{"compound": "In2GaAlSb4", "space_group": "R3m", "method": "r²SCANh", "theoretical E_g^dir [eV]": 0.482}
{"compound": "KO4Cl", "space_group": "F-43m", "system": "external pressure of 4.5 GPa", "method": "PBE", "theoretical E_g^dir [eV]": 5.509, "experiment": "KO4Cl (Pnma) at ambient pressure: band gap = 6.0 eV (approximate value)"}
{"compound": "HfO2", "space_group": "P42/nmc", "system": "+3% shear strain between [001] and [100]", "method": "PBEsol", "theoretical E_g^dir [eV]": 4.700, "experiment": "unstrained HfO2 (phase not stated): smallest direct gap = 5.9 eV"}
{"compound": "Cd3ZnS2Se2", "space_group": "P3m1", "method": "PBE", "theoretical E_g^dir [eV]": 0.724}
{"compound": "Li2ClBr", "space_group": "P3m1", "system": "+1% biaxial strain in the (0001) plane", "method": "B3LYP", "theoretical E_g^dir [eV]": 6.830}
{"compound": "Cd3PbSe4", "space_group": "Amm2", "system": "at the lattice parameters of Cd3PbS4", "method": "HSE06", "remark": "doubtful: a control may not isolate what it is meant to, or may not be quite as described", "theoretical E_g^dir [eV]": 1.256}
{"compound": "rutile ZnF2", "space_group": "P42/mnm", "method": "HSE06", "theoretical E_g^dir [eV]": 5.968, "experiment": "band gap = 7.0 eV"}
{"compound": "SnO2", "space_group": "P3221", "method": "WC", "theoretical E_g^dir [eV]": 1.756, "experiment": "SnO2 (P42/mnm): band gap = 3.5 eV (n-type electrode)"}
{"compound": "Lu2InGaO6", "space_group": "P-6m2", "method": "HSE06@PBE", "theoretical E_g^dir [eV]": 3.981}
{"compound": "RbPbI2Br", "space_group": "P4/mmm", "system": "external pressure of 3 GPa", "method": "optB88-vdW", "theoretical E_g^dir [eV]": 0.824}
{"compound": "yttrium monoaluminate", "space_group": "R-3c", "method": "PBEsol", "theoretical E_g^dir [eV]": 5.080}
{"compound": "alpha-trisilicon tetranitride", "space_group": "P31c", "system": "ε_biax = +2.4% in the (10-10) plane, all other strains zero", "method": "GFN1-xTB (tight binding)", "theoretical E_g^dir [eV]": 4.593, "experiment": "unstrained Si3N4 (P31c): optical gap = 5.6 eV (powder, diffuse reflectance edge)"}
{"compound": "Bi2Sb2Se3Te3", "space_group": "Cm", "method": "HSE06@PBE", "theoretical E_g^dir [eV]": 0.449}
{"compound": "manganese metatitanate", "space_group": "R3c", "method": "PBE", "theoretical E_g^dir [eV]": 0.972}
{"compound": "Ge2SnSiO8", "space_group": "Pm", "method": "PBEsol", "theoretical E_g^dir [eV]": 1.708}
{"compound": "Cd2SSe", "space_group": "R3m", "system": "+5.4% shear strain between [11-20] and [0001]", "method": "PBE", "theoretical E_g^dir [eV]": 0.580}
{"compound": "10H-carborundum", "space_group": "P3m1", "system": "uniaxial strain ε = +3.6% along [1-100]", "method": "HSE06@PBE", "theoretical E_g^dir [eV]": 4.022, "experiment": "unstrained SiC (cubic, F-43m): smallest direct gap = 6.0 eV (300 K)"}
{"compound": "SnSi4Ge5", "space_group": "Cm", "system": "uniaxial strain ε = +3% along [001]", "method": "GFN1-xTB (tight binding)", "theoretical E_g^dir [eV]": 0.630}
{"compound": "HfTi3O8", "space_group": "Pmmm", "method": "PBE", "theoretical E_g^dir [eV]": 1.280}
{"compound": "ScYAl2O6", "space_group": "P-3m1", "system": "external pressure of 10 GPa", "method": "PBE", "theoretical E_g^dir [eV]": 4.464}
{"compound": "Pb2TiSnO6", "space_group": "Pmm2", "method": "PW91", "theoretical E_g^dir [eV]": 1.881}
{"compound": "K2AgTlF6", "space_group": "Fm-3m", "method": "GLLB-SC", "theoretical E_g^dir [eV]": 1.958}
{"compound": "Cs2LiGaCl6", "space_group": "R-3m", "method": "HSE06", "theoretical E_g^dir [eV]": 4.614}
{"compound": "C3Si2", "space_group": "R3m", "system": "under biaxial strain of +0.5% in the (0001) plane", "method": "PBEsol", "theoretical E_g^dir [eV]": 1.582}